{"compound": "O7 Sb4", "space_group": "P-1", "method": "DFT (PBEsol)", "calculated band gap [eV]": 2.41}
{"compound": "Cu2 In2 S1 Te3", "space_group": "C2", "method": "HSE06 hybrid DFT", "calculated band gap [eV]": 0.96}
{"compound": "O4 Ta1 Y1", "space_group": "I41/amd", "system": "using the YVO4 cell parameters", "method": "HSE06 hybrid DFT", "calculated band gap [eV]": 6.42, "experiment": "O4 Ta1 Y1 (P2/c): optical gap 5.1 eV (at an unstated temperature, from absorption and luminescence, on a powder)"}
{"compound": "In4N3P", "space_group": "I-42m", "method": "HSE12", "calculated band gap [eV]": 0.56}
{"compound": "O3 Si1 Zn1", "space_group": "Amm2", "system": "using the ZnGeO3 cell parameters", "method": "HSE06 hybrid DFT", "calculated band gap [eV]": 4.52}
{"compound": "As2 Ba1 La1 Ni2", "space_group": "P-3m1", "method": "HISS", "calculated band gap [eV]": 0.00}
{"compound": "F5 Rb4 Tl1", "space_group": "I4", "method": "HSE06 hybrid DFT", "calculated band gap [eV]": 5.76}
{"compound": "half-Heusler TiIrSb", "method": "DFT (PBEsol)", "calculated band gap [eV]": 0.81, "experiment": "optical gap 2.4 eV (diffuse reflectance)"}